DFT results

Task: estimate the r2SCAN+D3(BJ) result for ThSi2-type YSi2 in I41/amd.
Answer: mean atomic volume 18.8 Å^3/atom
As measured, YSi2 (P6/mmm) has a volume of 17.71 Å³/atom (diffraction).